First-principles data

[rev-vdW-DF2] SiSe2 in Ibam, at 2 GPa (remark: doubtful: it relaxed to a cell whose proportions differ from the given one's by over 8%): median of the energy distribution of optical transitions = 5.397 eV
[SOGGA] Ni5AgCu4Sn2 in Cm, #8: DOS within ~0.4 eV of EF = 0.551 states/eV per atom
[HISS] C7H8N4Te in P21, #4, biaxial ε∥ = -3%, (010) plane: calculated minimum direct energy gap = 2.610 eV
[r2SCAN] In7PAs4Sb2 in R3m: atomic volume = 30.0 Å³/atom
[GAM] PbGeS2 in P4/mmm, #123: atomic volume = 25.7 Å³/atom
[optB86b-vdW] CrCoPd6 in P4/mmm, #123 (remark: not the ground state): DOS within ~0.2 eV of EF = 1.778 states/eV per atom, spin polarization near the Fermi level = -6.91 %, largest on-site spin moment = 2.831 Bohr magnetons
[GW (G0W0@r2SCAN)] stannite-type Cu2HgSiTe4, at 4 gigapascals: calculated E_gap = 0.76 eV
[PET-OMat-S (machine-learned potential)] CoAu5 in C2/m, #12: enthalpy of formation = 0.11 eV atom⁻¹
[LDA] Y2CoPdC in P4/mmm, #123, biaxial ε∥ = +1%, (001) plane: DOS within ~0.2 eV of EF = 0.480 states/eV per atom
[PBEsol] HfMoN2 in P-6m2, -1.5% biaxial strain in the (10-10) plane: atomic volume = 10.6 Å³/atom
[PBEsol] WTa5Ag2 in P-4m2, #115: softest optical mode frequency at q = 0 (negative if unstable) = 56.12 cm^-1
[HSEsol] Sr4SbNBr2 in P21/m, #11: calculated E_gap = 0.92 eV
[rev-vdW-DF2] hcp nickel: atomic volume = 10.7 Å³/atom [lab value: Ni (Fm-3m): volume 10.94 Å³/atom (diffraction)]
[rev-vdW-DF2] Ti2Sn3S6Se4 in P3m1, #156: atomic volume = 22.8 Å³/atom
[PET-OMat-S (machine-learned potential)] La6GdSe8 in Fm-3m: K0 = 57 GPa
[r2SCAN] Mn3FeCo2Ni6 in Pmm2, #25, biaxial ε∥ = +1%, (001) plane (remark: doubtful: it relaxed to a cell whose proportions differ from the given one's by over 8%): atomic volume = 11.7 Å³/atom
[HSE06] hcp cobalt metal in P63/mmc, #194, -1.6% uniaxial deformation along [1-100]: magnetic moment = 1.85 μB per atom [lab value: unstrained Co (hcp, P63/mmc): saturation moment per atom 1.71 μB]
[r2SCAN] RbVN2 in Fd-3m, #227, using the CsVN2 cell parameters: electron effective mass = 0.25 m_e
[SevenNet-0 (machine-learned potential)] Zn2TaN3 in C2/m: G_VRH = 52.25 GPa, Hill Young's modulus EH = 143.7 GPa, Poisson's ratio from the Hill-averaged bulk and shear moduli = 0.375, polycrystalline longitudinal sound velocity = 5.287 km/s, shear sound speed (polycrystalline) = 2.365 km/s, Debye temperature (elastic) = 363.0 K
[HSE06] NaScO2 in P63/mmc, #194: calculated minimum direct energy gap = 6.325 eV
[PBEsol] Ca2RuRhO6 in C2/m: DOS within ~0.2 eV of EF = 0.715 states/eV per atom
[HSE06] LuYO4 in Cm, #8 (remark: doubtful: it includes the strain energy of another functional's geometry): enthalpy of formation = -3.11 eV atom⁻¹
[optPBE-vdW] Mg3Zn2Se2Te3 in Imm2, #44: atomic volume = 29.8 Å³/atom
[r2SCAN+SOC] W6IrRh in Pm-3, #200: DOS within ~0.2 eV of EF = 0.953 states/eV per atom
[HSE06@PBE] CaZn2O3 in P3m1, #156, at 6 gigapascals: calculated E_gap = 3.06 eV
[PBEsol] MoNi3 in P63/mmc: DOS within ~0.2 eV of EF = 1.036 states/eV per atom
[r2SCAN] Nb11Ta in Cmmm, #65, at 3 gigapascals: DOS within ~0.4 eV of EF = 1.353 states/eV per atom
[HSE06] TaCoNiAl5 in Pmm2, #25, using the TaNbNiAl5 cell parameters: DOS within ~0.2 eV of EF = 0.305 states/eV per atom, G_VRH = 53.78 GPa, Hill Young's modulus EH = 135.6 GPa, Poisson's ratio from the Hill-averaged bulk and shear moduli = 0.260, polycrystalline longitudinal sound velocity = 5.300 km/s, shear sound speed (polycrystalline) = 3.016 km/s
[PBEsol] MoCrIr6 in P4/mmm, #123, -3% uniaxial deformation along [100]: cell length c = 3.863 Å, density = 19.74 g cm⁻³, avg. NN distance rNN = 2.612 Å, shortest Mo nearest-neighbour distance = 2.619 Å, maximum first-shell Mo–neighbour separation r_max = 2.704 Å, avg. transverse strain εT = 0.662 %
[rVV10] C7H8S in P21, #4, biaxial ε∥ = +1.2%, (010) plane: energy relative to the unstrained structure = 0.074 meV per atom, direction-averaged in-plane stress σip (positive for tension) = 0.090 GPa
[HSE06+D3(BJ)] Nb3VS8 in P-6m2, #187: magnetic moment = 0.32 μB per atom
[rMS-RPBEl] NbPd2 in Immm, #71, under biaxial strain of +2.4% in the (001) plane, other dimensions fixed: DOS within ~0.2 eV of EF = 0.659 states/eV per atom, mean Fermi speed = 5.123 10⁵ m/s